Simulation summary

Calculations on a sheet of GeP (+1.2% biaxial strain in its plane) with DFT-PBEsol yield an energy relative to the unstrained structure of 2.771 meV/atom and an average in-plane stress σ_2D (+ tensile, − compressive) of 1.140 N/m.

With DFT (LDA), we obtain for Fe3Co4Pt5 (space group Pmmm) (remark: doubtful: it includes the strain energy of another functional's geometry) a formation energy of -0.06 eV per atom.

Calculations on W2MoO9 (space group #164) (+3% [0001] uniaxial strain, lateral dimensions fixed) with HSE06@PBE yield a calculated bandgap energy of 1.89 eV.

With MEAM (force field), we obtain for δ-TiN (+1.5% uniaxial deformation along [111]) an average volume per atom of 9.6 Å3/atom. When unstrained TiN (Fm-3m) is measured, the volume is 9.49 Å³/atom (diffraction).

Calculations on InGa2AlP4 (space group #8) ((010) biaxial strain, ε = -2%) with DFT-PBE yield a largest P–ligand distance in the first coordination shell of 2.533 Å and a lattice strain Δd/d_0 of the (010) planes of 1.257 %.

Calculations on KTaO3 (space group #148) with PET-MAD-S 1.6+D3(BJ) (machine-learned potential) yield a lowest optical phonon frequency at Γ (imaginary shown as negative) of 85.74 cm^-1.

Calculations on Ga3AlP3As (space group #160) ((11-20) biaxial strain, ε = -4.5%) with PET-OMat-S+D3(BJ) (machine-learned potential) yield an energy relative to the unstrained structure of 45.34 meV/atom and a mean in-plane normal stress in the tension-positive convention of -7.865 GPa.

Calculations on Mg23Eu6B (space group Fm-3m) with PBE+U yield a magnetic moment of 1.50 μ_B/atom.

With DFT-PBE, we obtain for LaAgBiSb (space group #129) a calculated bandgap energy of 0.00 eV.

With DFT (LDA), we obtain for Ba2SrHfTi2O9 (space group #65) ((001) biaxial strain, ε = +1%) a calculated direct gap E_g,dir of 2.138 eV.

With DFT-PBE, we obtain for CsRbZrI6 (space group #216) a Voigt–Reuss–Hill shear modulus of 4.01 GPa, a polycrystalline Young's modulus (Hill) of 10.34 GPa, a c11 of 11.96 GPa, a c12 of 6.29 GPa and a c44 of 5.06 GPa.

Calculations on a sheet of HfTaSe4 (-3% in-plane biaxial strain) with PET-OMat-S (machine-learned potential) yield a lowest optical phonon frequency at Γ (imaginary shown as negative) of 74.03 cm^-1.

Calculations on Ni2In-type MnPtGa (magnetic moments reversed on every other (10-10) plane) with DFT (LDA) (remark: doubtful: it includes the strain energy of another functional's geometry) yield an energy relative to the FM-initialized state of 52.97 meV per Mn atom.

Calculations on Cd3Hg3SSe5 (space group #156) with Stillinger-Weber (force field) yield an average volume per atom of 27.4 Å3/atom.

With PBEsol+U, we obtain for LiCuS (space group #216) (P = 4 GPa) an average volume per atom of 13.3 Å3/atom.

With DFT (LDA), we obtain for Ru2IrNi (space group #187) an electronic density of states near the Fermi level (within about 0.2 eV) of 0.999 states/eV per atom.

Calculations on rock-salt RbCl (space group Fm-3m) (-3% biaxial strain in the (001) plane) with PET-MAD-S 1.6 (machine-learned potential) yield an energy relative to the unstrained structure of 10.07 meV/atom and a mean in-plane normal stress in the tension-positive convention of -1.637 GPa.

With DFT-r2SCAN, we obtain for cubic WO3 (remark: doubtful: two programs disagree under PBEsol) an average volume per atom of 13.8 Å3/atom. Measurements on WO3 (P21/c) find a volume of 13.22 Å³/atom (diffraction).

With MACE-MPA-0 (machine-learned potential), we obtain for Ba4Sb3 (space group #220) a formation energy of -1.04 eV per atom.

With DFT-PBEsol, we obtain for Cu2AlGaS4 (space group #82) a length of lattice vector a of 5.272 Å, a cell length c of 10.47 Å, a density ρ of 4.019 g/cm^3 and a mean nearest-neighbour distance of 2.273 Å.

With SevenNet-l3i5 (machine-learned potential), we obtain for Ti3Ni3Ga2B (space group #38) (biaxially strained by +2% in the (001) plane, cell otherwise fixed) (remark: doubtful: it relaxed to a cell whose proportions differ from the given one's by over 8%) an energy relative to the unstrained structure of 9.451 meV/atom and a mean in-plane normal stress in the tension-positive convention of 5.551 GPa.

Calculations on HfZr2TiSe8 (space group #121) with DFT-HSE06 (remark: doubtful: the step to a band edge, which was taken from another method's bands, may not hold here) yield a calculated direct gap E_g,dir of 0.972 eV.

Calculations on CaFe2O4 (space group Cmcm) with DFT-PBE yield a magnetic moment of 1.16 μ_B/atom.

With RPBE, we obtain for BaB2S4 (space group #9) ((100) biaxial strain, ε = -1.2%) a conduction-band effective mass of 1.23 mₑ.

With WC, we obtain for a sheet of BiSb5Se9 a valence band maximum below the vacuum level of 5.55 eV.

Calculations on AsGa2AlN4 (space group #6) with DFT-PBEsol yield an average volume per atom of 11.8 Å3/atom.

Calculations on TiTaNbN3 (space group #156) (P = 10 GPa) with DFT-PBEsol yield a length of lattice vector a of 3.007 Å, a cell length c of 7.517 Å, a density ρ of 10.26 g/cm^3, a mean nearest-neighbour distance of 2.123 Å, a shortest Ta–neighbor distance in the first coordination shell of 2.152 Å and a largest Ta–ligand distance in the first coordination shell of 2.155 Å.

Calculations on SrPbTi2S6 (space group #123) with DFT (LDA) (remark: doubtful: it includes the strain energy of another functional's geometry) yield a formation energy of -1.31 eV per atom.

With non-SCC DFTB (tight binding), we obtain for SiO2 (space group P6422) (-1.2% uniaxial strain along [1-100]) an average volume per atom of 13.0 Å3/atom. In the lab, unstrained SiO2 (P6222) shows a volume of 13.23 Å³/atom (diffraction).

Calculations on Mn2FeSb (space group #216) with MACE-MPA-0 (machine-learned potential) yield a v_L (polycrystal) of 4.743 km s⁻¹, a polycrystalline transverse sound velocity of 2.559 km s⁻¹ and a θ_D from elastic constants of 356.5 K.

With DFT-PBE, we obtain for zincite (ZnO) ((0001) biaxial strain, ε = +0.75%) a lattice strain Δd/d_0 of the (0001) planes of -0.705 %.

Calculations on GeSiN2O (space group Cm) with HSE06@PBE yield a calculated direct gap E_g,dir of 5.146 eV.